Simulation summary

In the lab, Si0.75Ge0.25 (diamond-type random alloy, Fd-3m) shows a highest zone-centre phonon of 502 cm⁻¹ (film, 300 K, Raman scattering). DFT-PBEsol gives tetragonal GeSi3 (P-4m2, #115) (under biaxial strain of -0.75% in the (001) plane) (remark: without LO-TO splitting) a highest Γ-point phonon frequency of 491 cm-1.
DFT-r2SCAN gives rhombohedral Br6Cu2Te (R-3, #148) (remark: doubtful: it includes the strain energy of another functional's geometry) a heat of formation of -0.5 eV atom⁻¹.
DFT-r2SCAN predicts that cubic CuFr2I6Mo (Fm-3m, #225) (remark: not the ground state; doubtful) has an orientationally averaged effective hole mass (harmonic average) of 2.041 m0.
DFT-HSE06 gives orthorhombic AgLaSe3Sr (Cmcm, #63) an effective mass of electrons of 0.76 m0.
DFT-PBEsol predicts that rhombohedral Cd2HgMnS4 (R3m, #160) (remark: not the ground state) has a heat of formation of -0.5 eV atom⁻¹.
DFT-PBEsol gives rhombohedral LaPd2Si (R-3m, #166) a K_0 of 108 GPa.
DFT-PBEsol gives tetragonal AuInSb (P4/nmm, #129) a volume of 25 Å³ per atom.
DFT-HSE06 gives trigonal Al3As3BSb (P3m1, #156) a volume of 22 Å³ per atom.
vdW-DF gives hexagonal Al2Co3Sr (P6/mmm, #191) a magnetization M of 0.3 μ_B/atom.
DFT-PBEsol predicts that monoclinic GaIn2P3Y6 (C2/m, #12) (remark: without LO-TO splitting) has a highest Γ-point phonon frequency of 315 cm-1.
vdW-DF2 gives Au2ZnSiS4 (I-42m) (remark: without LO-TO splitting) a highest Γ-point phonon frequency of 430 cm-1.
r2SCAN+SOC gives rhombohedral At2Cd (R-3m, #166) (at p = 1.5 GPa) a calculated VBM–CBM gap of 1.0 eV.